First-principles data

| Crystal | Space group | System | Method | Remark | Result | measured |
|---|---|---|---|---|---|---|
| Al1 N5 Sc4 | R-3m, rhombohedral | biaxial ε∥ = +1.2%, (0001) plane | PBEsol | - | volume 10.8 Å³ per atom | - |
| Au3 Ge1 | Fm-3m, cubic | at p = 10 GPa | PBEsol | - | volume 16.5 Å³ per atom | - |
| As2 Cl2 In1 V1 | Amm2, orthorhombic | - | PBE+D3(BJ) | - | E_form -0.42 eV atom⁻¹ | - |
| WN | P63/mmc | +3% biaxial strain in the (0001) plane, other dimensions held | PBE | - | density of states within about 0.2 eV of the Fermi energy 0.351 states/eV per atom; strain energy 45.25 meV per atom; mean in-plane stress σ∥ (positive = tensile) 22.88 GPa | - |
| rhombohedral silver bismuth diselenide | R-3m, rhombohedral | uniaxial [11-20] strain of +3.6% | PBE | doubtful: the k-points may have missed a band edge, or a crossing of bands | computed energy gap 0.00 eV | unstrained AgBiSe2 (P-3m1): band gap = 0.6 eV (at an unstated temperature) |
| As3 In7 P1 Sb3 | P1, triclinic | - | HSE06+D3(BJ) | - | computed direct band gap 0.159 eV | - |
| Zr2InS3 | P-3m1 | - | LDA | - | E_form -1.49 eV atom⁻¹ | - |
| Co1 Fe2 Pt1 | Amm2, orthorhombic | uniaxial [001] strain of -1.5% | PBE | - | density of states within about 0.4 eV of the Fermi energy 1.018 states/eV per atom; spin polarization near the Fermi level -49.42 %; largest atomic spin magnetic moment 2.822 μ_B; strain energy 0.614 meV per atom; tension-positive uniaxial stress -1.341 GPa | - |